Calculated properties

We ran DFT-r2SCAN on cubic In₇Pd₁₆La₆ in Fm-3m, cubic and found that its crystal density is 9.32 g/cm3, its formation energy with respect to competing phases is 55 meV/atom, its cohesive energy of the solid is 4.42 eV/atom and its DOS(E_F) is 0.63 per eV per atom. Experimentally, MoO3 (orthorhombic alpha-MoO3, Pnma) has a band gap of 3.2 eV. We ran DD-r2SCANH with spin-orbit coupling on monoclinic MoO₃ in Cc, monoclinic and found that its theoretical band gap E_g is 4.67 eV.